formula, space group, case, experiment, functional, result
BaGaInS4, #125, -, -, PBEsol, C13 15.65 GPa; C33 99.90 GPa; C44 14.95 GPa; ν (Hill average) 0.266; longitudinal wave velocity of the polycrystalline aggregate 3.692 km s⁻¹; transverse acoustic velocity vT in polycrystalline form 2.086 km s⁻¹
epsilon-InSe, -, "ε_[0001] = -2%, uniaxial", "unstrained InSe (P-6m2): band gap 1.31 eV (4 K, near-band-edge photoluminescence peak)", HSE06+D3, theoretical band gap Eg 1.05 eV